DFT results

Within HSE06@PBE, Mg2GeSiO6 in R3 (-3.6% biaxial strain in the (0001) plane) is found to have a calculated band gap of 7.20 eV. Experiment gives CdCsBr3 (P63mc) a volume of 34.87 Å³/atom (293 K, diffraction). Within GGA-PBEsol, hexagonal CdCsBr3 is found to have a volume of 33.7 Å³ per atom.